| Formula | Space group | System | Theory | Remark | Result | experiment |
|---|---|---|---|---|---|---|
| LaGa2Sb | P4/mmm | - | HSE12s | - | density of states within about 0.2 eV of the Fermi energy 0.327 states/eV per atom | - |
| ordered Ta$_{0.5}$Nb$_{1.5}$Au$_{3}$ | Amm2 | - | HSE06 | - | density of states within about 0.4 eV of the Fermi energy 0.548 states/eV per atom; enthalpy of mixing ΔH$_{mix}$ from the I4/mmm end members Nb$_{2}$Au$_{3}$ and Ta$_{2}$Au$_{3}$ -2.878 meV per atom | - |
| SrZn$_{2}$PbTeSe$_{3}$ | Pm | - | evGW0@r2SCAN | - | calculated direct band gap 2.485 eV | - |
| Al$_{4}$PAsSb$_{2}$ | P3m1 | - | PET-OMat-S (machine-learned potential) | - | lowest zone-centre optic mode frequency (negative when imaginary) 40.47 1/cm; κ$_{l}$,avg (300 K) 19.28 W/(m K); in-plane (⊥ c) lattice thermal conductivity at 300 K 23.06 W/(m K); c-axis lattice thermal conductivity at 300 K 11.74 W/(m K); isotropic average of the lattice thermal conductivity tensor at 300 K in the absence of isotopic disorder 19.45 W/(m K) | - |
| Co$_{3}$IrPt$_{8}$ | C2/m | - | HISS | - | density of states within about 0.4 eV of the Fermi energy 0.435 states/eV per atom; spin polarization near the Fermi level -1.52 %; largest single-site spin moment (m$_{max}$) 2.552 Bohr magnetons; enthalpy of mixing ΔH$_{mix}$ from the Immm end members IrPt$_{2}$ and CoPt$_{2}$ -40.63 meV per atom | - |
| ordered Zn$_{0.5}$Hg$_{0.5}$Te | P3m1 | -3% (11$\bar{2}$0) biaxial strain | SevenNet-l3i5 (machine-learned potential) | without LO-TO splitting | highest Γ-point phonon frequency 174 1/cm | - |
| SrCuZn2Sn | Imm2 | - | PBEsol | - | resistivity ρ at 300 K 18 μΩ cm | - |
| orthorhombic ordered K0.25Rb0.75ClF | Amm2, orthorhombic | - | HSE06 | without LO-TO splitting | highest Γ-point phonon frequency 484 1/cm | - |
| TiVNi$_{2}$Si$_{4}$ | P4/mmm | - | r2SCAN | - | compression modulus 177 GPa | - |
| InGa$_{2}$AlAs$_{4}$ | Pmm2 | -0.8% (001) biaxial strain | r2SCANh | - | calculated direct band gap 1.399 eV | - |
| Au$_{2}$AgZn | P4/mmm | 4 GPa | HSE06 | - | calculated VBM–CBM gap 0.0 eV | - |
| Ta$_{3}$Mo$_{5}$ | Cmmm | - | r2SCAN | - | electron-phonon coupling strength λ 0.236; electron mean free path λ (300 K) 18.32 nm | - |
| TaW$_{4}$Mo | Cmm2 | - | r2SCAN | - | heat of formation 0.0 eV per atom | - |
| MgP$_{2}$ | I4$_{1}$22 | - | PBEsol | - | compression modulus 48 GPa | - |
| HfSiC$_{2}$ | Pmn2$_{1}$ | - | BEEF-vdW | - | calculated VBM–CBM gap 0.0 eV | - |
| WH (tungsten monohydride) | P6$_{3}$/mmc | biaxially strained by -4.5% in the (0001) plane, cell otherwise fixed | PBEsol | without LO-TO splitting | highest Γ-point phonon frequency 1222 1/cm | - |
| Cd$_{6}$MgSe$_{3}$Te$_{4}$ | R3m | - | PBEsol | doubtful: the gap is so narrow that the bands may be inverted | m$_{e}$* 0.05 m0 | - |
| BaAu$_{2}$P$_{2}$ | I4/mmm | - | PBEsol | - | crystallographic density D$_{x}$ 9.655 g/cm3; ⟨d$_{NN}$⟩ 2.633 Å; a-axis lattice constant 4.546 Å; length of lattice vector c 9.873 Å; mean distance between the gold site and the 4 closest atoms 2.636 Å | - |
| LaPtGa | P6$_{3}$/mmc | - | SevenNet-l3i5 (machine-learned potential) | - | atomic volume 23 Å³/atom | - |
| Bi$_{2}$N | R$\bar{3}$m | - | rVV10 | - | crystallographic density D$_{x}$ 10.47 g/cm3; ⟨d$_{NN}$⟩ 2.586 Å; a-axis lattice constant 3.535 Å; length of lattice vector c 37.98 Å; mean distance between the bismuth site and the 3 closest atoms 2.586 Å | - |
| Sn2Pb3Se2Te3 | R3m | - | PET-OMat-S (machine-learned potential) | - | Hill shear modulus 13.58 GPa; VRH-averaged elastic modulus E 35.89 GPa; elastic tensor component C$_{11}$ 60.34 GPa; elastic tensor component C$_{12}$ 24.17 GPa; elastic tensor component C$_{13}$ 25.15 GPa; elastic tensor component C$_{33}$ 38.29 GPa | - |
| In$_{4}$BAs$_{4}$Sb | R3m | 3 GPa | PBEsol | - | lowest zone-centre optic mode frequency (negative when imaginary) 22.90 1/cm | - |
| Si$_{3}$GeTe$_{4}$I$_{4}$ | P1 | - | r2SCAN+rVV10 | - | calculated direct band gap 1.039 eV | - |
| CsLiCdO$_{2}$ | P3m1 | - | PBEsol | - | hole effective mass (harmonic mean over directions) 1.015 m0; Hill shear modulus 25.89 GPa; VRH-averaged elastic modulus E 67.90 GPa; elastic tensor component C$_{11}$ 85.82 GPa; elastic tensor component C$_{12}$ 33.83 GPa | - |
| wurtzite BeO | P63mc | +2% uniaxial strain along [1-100], other dimensions held | evGW0@r2SCAN | - | calculated direct band gap 10.94 eV | unstrained BeO (wurtzite, P63mc): band gap = 10.6 eV |
| Sn$_{3}$CdZn$_{2}$O$_{6}$ | P3m1 | - | HSE06 | doubtful: it includes the strain energy of another functional's geometry | heat of formation -1.0 eV per atom | - |
| Co$_{5}$Al$_{3}$ | Im$\bar{3}$m | - | PBEsol | - | density of states within about 0.4 eV of the Fermi energy 0.894 states/eV per atom; spin polarization near the Fermi level -33.67 %; largest single-site spin moment (m$_{max}$) 1.678 Bohr magnetons | - |
| BaB$_{2}$GeO$_{6}$ | R$\bar{3}$ | - | r2SCAN | - | calculated direct band gap 5.196 eV | - |
| ZrNb5C6 | P4/mmm | - | PET-MAD-S 1.6 (machine-learned potential) | - | atomic volume 12 Å³/atom | - |
| Li$_{2}$PbGeSe$_{3}$S | Cm | - | PBEsol | - | hole effective mass (harmonic mean over directions) 0.593 m0; Hill shear modulus 17.66 GPa; VRH-averaged elastic modulus E 45.12 GPa; highest zone-center phonon frequency of the computed cell 374.5 1/cm; enthalpy of mixing ΔH$_{mix}$ from the I$\bar{4}$2m end members Li$_{2}$PbGeSe$_{4}$ and Li$_{2}$PbGeS$_{4}$ 1.823 meV per atom; Poisson's ratio from the Hill-averaged bulk and shear moduli 0.277 | - |
| Nb | Fddd | at 3 GPa | r2SCAN | - | atomic volume 18 Å³/atom | Nb (Im-3m) at ambient pressure: volume = 18.56 Å³/atom (diffraction) |
| MgZr3N4 | I4/mmm | - | PBEsol | - | atomic volume 11 Å³/atom | - |